As measured, CdTe (F-43m) has an electron affinity of 4.28 eV. We ran r2SCAN on a wurtzite CdTe(10-10) slab (thickness t = 7.9 Å) and found that its electron affinity χ is 3.76 eV.
When an ordered In0.75Ga0.25P0.25As0.75(11-20) slab [P3m1] (thickness t = 10.5 Å) is calculated with LDA, the electron affinity χ is 4.42 eV.
We ran PBEsol on an ordered Si0.5Ge0.25Sn0.25(010) slab [Fmm2] (slab thickness 14.5 Å, H-passivated) and found that its electron affinity χ is 3.96 eV.
We ran optPBE-vdW on the (010) surface of Nb2Te3 [P21/m] (3.6 Å film) and found that its electron affinity χ is 4.69 eV.
When an In4NP3(11-20) slab [P3m1] (thickness t = 4.0 Å) is calculated with BEEF-vdW, the electron affinity χ is 3.90 eV.
We ran HISS+SOC on the (010) surface of Na4TlI5 [Immm] (9.9 Å film) and found that its electron affinity χ is 2.44 eV.
When an isolated sheet of ZrOTe [P4/nmm] (1 ML) is calculated with mTASK, the electron affinity χ is 3.83 eV.
When a sheet of In2Ga2S3Se is calculated with PBEsol (remark: doubtful), the electron affinity χ is 4.33 eV.